Computed values

CdCl2-type NiCl2 by r2SCAN+rVV10 -> incompressibility 32 GPa; vs observed: bulk modulus = 25.3 GPa
Nb2CN (I4/mmm) by r2SCAN+rVV10 -> density of states within about 0.4 eV of the Fermi energy 0.424 states/eV per atom
cubic SrSnO3 (Pm-3m), at 12 GPa by SevenNet-l3i5 (machine-learned potential) -> average volume per atom 12.9 Å3/atom; vs observed: SrSnO3 (Pnma) at ambient pressure: volume = 13.13 Å³/atom (diffraction)
Cs2Sc2SO3 (R-3m) by LDA -> Voigt–Reuss–Hill shear modulus 12.04 GPa, aggregate Young's modulus Y (VRH) 33.69 GPa, C11 82.21 GPa, C12 43.50 GPa, C13 42.41 GPa
Si2HfCN2 (P3m1) by SevenNet-l3i5 (machine-learned potential) -> E_f -0.43 eV atom⁻¹
RuRh (R-3m), -1.5% biaxial strain in the (11-20) plane by r2SCAN -> Fermi velocity averaged over the Fermi surface 6.394 10⁵ m/s, mean in-plane stress σ∥ (positive = tensile) -10.60 GPa
ZrVCN (P4/mmm) by r2SCAN (remark: doubtful) -> average volume per atom 10.8 Å3/atom
Hf2NbN3 (P-3m1) by PBEsol -> E_f -1.74 eV atom⁻¹
WHfTe4, freestanding sheet by r2SCAN (remark: doubtful: it includes the strain energy of another functional's geometry) -> E_f -0.37 eV atom⁻¹
LiInPCl (P-6m2) by PBEsol -> density of states within about 0.2 eV of the Fermi energy 0.889 states/eV per atom, Fermi velocity averaged over the Fermi surface 2.249 10⁵ m/s
HfVO4 (P-42_1m), -2% biaxial strain in the (001) plane by MACE-MPA-0 (machine-learned potential) -> average volume per atom 11.3 Å3/atom
27R-SiC by r2SCAN (remark: doubtful: it includes the strain energy of another functional's geometry) -> E_f -0.36 eV atom⁻¹; vs observed: SiC (phase not stated): formation enthalpy = -65 kJ/mol, or -0.337 eV/atom (298 K)